Simulation summary

orthorhombic lithium metagermanate (Cmc21) by GGA-PBEsol (remark: the highest polar mode's) -> TO phonon at Γ 785 cm⁻¹
hexagonal holmium manganite (P63cm) by rev-vdW-DF2 -> volume 12.2 Å³ per atom [expt.: volume 12.43 Å³/atom (diffraction)]
hcp Tm (P63/mmc) by vdW-DF3-opt2 -> elastic constant C33 97.1 GPa, elastic constant C44 30.9 GPa, elastic constant C66 31.7 GPa [expt.: C33 81.5 GPa (ultrasonic velocities at room temperature), C44 28.2 GPa (ultrasonic velocities at room temperature)]
Bi2ZnB2O7 (Pba2) by HSE06+D3 -> isotropic shear modulus 51.9 GPa, isotropic Young's modulus 135 GPa, isotropic Poisson's ratio 0.298, elastic constant C11 182 GPa, elastic constant C12 72.4 GPa, elastic constant C13 77.5 GPa
FeSO4 (Pnma) by revPBE -> spin moment of Fe 3.32 μB [expt.: FeSO4 (orthorhombic, Cmcm): ordered moment 4.1 μB (for Fe, 4.2 K)]
orthorhombic cesium thiocyanate (Pnma) by r²SCAN+D4 -> isotropic shear modulus 5.39 GPa, isotropic Young's modulus 14.4 GPa, isotropic Poisson's ratio 0.333, elastic constant C11 19.6 GPa, elastic constant C12 7.4 GPa, elastic constant C13 15.2 GPa
scheelite calcium tungsten oxide by PET-OMat, Reuss's bound at 300 K, on a structure that the potential relaxed and DFT didn't -> bulk modulus 65 GPa [expt.: bulk modulus 77.28 GPa (tetragonal, 295 K, Hill average of measured adiabatic single-crystal elastic constants)]
Ca2Ge (Pnma) by r²SCAN -> cohesive energy 3.41 eV per atom
hexagonal titanium diboride by PBE+D3 -> elastic constant C33 477 GPa, elastic constant C44 285 GPa, elastic constant C66 310 GPa [expt.: C33 440 GPa (single crystal), C44 250 GPa (hexagonal, single crystal, 298 K), C66 299 GPa (single crystal, 300 K, rectangular parallelepiped resonance)]
triclinic Ba2B10O17 (P-1), r2SCAN-optimized structure by G₀W₀@PBE -> calculated least direct gap 8.86 eV
NdFeO3 (Pnma) by r²SCAN+D4 -> volume 11.8 Å³ per atom [expt.: volume 11.82 Å³/atom (293 K, diffraction)]
tetragonal lanthanum oxytelluride (I4/mmm) by r²SCAN+rVV10 -> calculated least direct gap 2.57 eV
MoPt2-type Pt2V (Immm) by r²SCAN0 (remark: in its own antiferromagnetic order) -> net moment 0.00 μB per atom
orthorhombic CdYCsSe3 (Cmcm), geometry optimized at the r²SCAN+rVV10 level by HSE06 with spin-orbit coupling -> calculated least direct gap 3.02 eV [expt.: optical gap 2.54 eV (for light along the 11.1 Å axis, at an unstated temperature, by optical absorption, on a single crystal)]
EuCd2P2 (P-3m1), on the r2SCAN structure by HISS -> calculated band gap 1.36 eV [expt.: band gap 1.23 eV (4 K, infrared transmission edge)]
titanium tin carbide MAX phase by HSEsol -> elastic constant C33 303 GPa, elastic constant C44 111 GPa, elastic constant C66 104 GPa
cubic spinel cadmium chromite by LDA (remark: of the electrons alone, at long wavelengths) -> refractive index 2.65, birefringence 0.000
CaC2-type lutetium dicarbide by AM05 -> lattice constant a 3.518 Å, lattice constant c 6.002 Å [expt.: a = 3.563, c = 5.964 Å (diffraction)]
B2 AgSc by r²SCAN -> energy of formation -0.27 eV per atom [expt.: formation enthalpy -52.5 kJ/mol]
alpha-lithium metaborate by SCAN -> calculated band gap 6.24 eV [expt.: optical gap 7.56 eV (vacuum-UV transmission cutoff)]
rhombohedral manganese phosphorus triselenide (R-3) by PBE+U -> energy of formation -0.46 eV per atom
cubic CsPbCl3 (Pm-3m), on the r2SCAN+rVV10 structure by LC-ωPBE -> calculated least direct gap 6.99 eV
orthorhombic GaSm4SbS9 (Aea2) by GGA-PBEsol -> volume 22.1 Å³ per atom [expt.: volume 22.52 Å³/atom (293 K, diffraction)]
nichromite (nickel chromite) by revPBE -> lattice constant a 8.399 Å [expt.: a = 8.318 Å (cubic, X-ray diffraction)]